First-principles data

[HSE06 hybrid DFT] CdSe, slab cut parallel to the (10-10) plane, about 8 Å thick, with S for the outermost Se: calculated Eg^dir = 2.417 eV
[HSE06@PBE] Ga2AlPAs2 (Imm2), (010) surface, 5.9 Å film: calculated Eg^dir = 1.320 eV
[HSE06@PBE] tetragonal rutile SnO2: calculated Eg^dir = 2.754 eV [measured: band gap = 3.5 eV (approximate)]
[HSE06@PBE] GeSnO4 (Cmmm): calculated Eg^dir = 2.853 eV
[DFT-LDA] thortveitite (Sc2Si2O7) (C2/m, No. 12), (110) face, 15.4 Å film: calculated Eg^dir = 3.944 eV
[PBE0@PBE] Ge2CO2 (I-4m2, No. 119), two-dimensional structure, 5 layers: calculated Eg^dir = 3.629 eV
[PBE0@PBE] (100) AlNO4 surface (P21, No. 4), 7.8 Å film: calculated Eg^dir = 5.021 eV
[DFT-LDA] ordered GeS0.5Se0.5 (P21/m, No. 11), two-dimensional structure, 2 layers: calculated Eg^dir = 1.337 eV [measured: bulk GeS0.5Se0.5 (alloy, Pnma): smallest direct gap = 1.38 eV (polarised absorption and photoreflectance)]
[HSE06@PBE] Ge3Si (R3m): calculated Eg^dir = 0.982 eV
[PBE+D3(BJ)] (010) ordered Ga0.25Al0.75As0.75Sb0.25 surface (Cm, No. 8), 8.1 Å film: calculated Eg^dir = 1.282 eV
[HSE06@PBE] δ-GaSe (P63mc, No. 186), two-dimensional structure, 2 layers: calculated Eg^dir = 2.256 eV [measured: GaSe (P63mc): band gap = 3.0 eV (film, 2 layers, 77 K, scanning tunnelling spectroscopy)]
[HSE06@PBE] (100) GaAlTeO6 surface (P-421m, No. 113), 9.1 Å film: calculated Eg^dir = 2.741 eV
[PBE0@PBE] (101) ordered Hf0.2Zr0.8O2 surface (I4/m, No. 87), 8.5 Å film: calculated Eg^dir = 6.687 eV
[GGA-PBEsol] (10-10) Sc2AlN3 surface (P-3m1, No. 164), 5.4 Å film: calculated Eg^dir = 1.799 eV
[DFT-LDA] beta-GaS, two-dimensional structure, 1 layer: calculated Eg^dir = 2.919 eV [measured: bulk GaS (hexagonal, P63/mmc): smallest direct gap = 3.05 eV]
[GGA-PBEsol] (10-10) layered hexagonal AlN surface, 14.3 Å film: calculated Eg^dir = 1.879 eV [measured: AlN (F-43m): smallest direct gap = 5.93 eV (film, spectroscopic ellipsometry)]
[HSE06 hybrid DFT] Cs2TiCl6 (Fm-3m), (111) surface, 11.8 Å film: calculated Eg^dir = 3.734 eV
[revTPSS] 9R-ZnS (R3m): calculated Eg^dir = 2.550 eV [measured: ZnS (zinc blende, F-43m): band gap = 3.7 eV]
[DFT-LDA] (11-20) LiNbS3 surface (R3c, No. 161), 12.6 Å film: calculated Eg^dir = 0.852 eV
[GGA-PBE] (111) cubic BaCl2 surface (Fm-3m, No. 225), 17.1 Å film: calculated Eg^dir = 5.486 eV
[r2SCAN meta-GGA] (010) GaAl2As3 surface (Imm2, No. 44), 12.2 Å film: calculated Eg^dir = 1.989 eV
[HSE06@PBE] (100) alpha-CdSO4 surface (Pmn21, No. 31), 9.8 Å film: calculated Eg^dir = 5.207 eV
[HSE03] CdS, (11-20) film, about 8 Å thick, with Te for the outermost S: calculated Eg^dir = 2.577 eV
[GGA-PBE] (11-20) ordered LiCl0.5I0.5 surface (R-3m, No. 166), 4.0 Å film: calculated Eg^dir = 4.384 eV